{"compound": "KInS2", "space_group": "R-3m", "method": "DFT (PBEsol)", "volume per atom [A^3/atom]": 24, "measured": "KInS2 (C2/c): volume 27.91 Å³/atom (diffraction)"}
{"compound": "BiSbO4", "space_group": "Cmmm", "system": "pressure: 8 GPa", "method": "DFT (PBEsol)", "min. optical phonon freq. at Γ (imag. as negative) [cm^-1]": -56.71}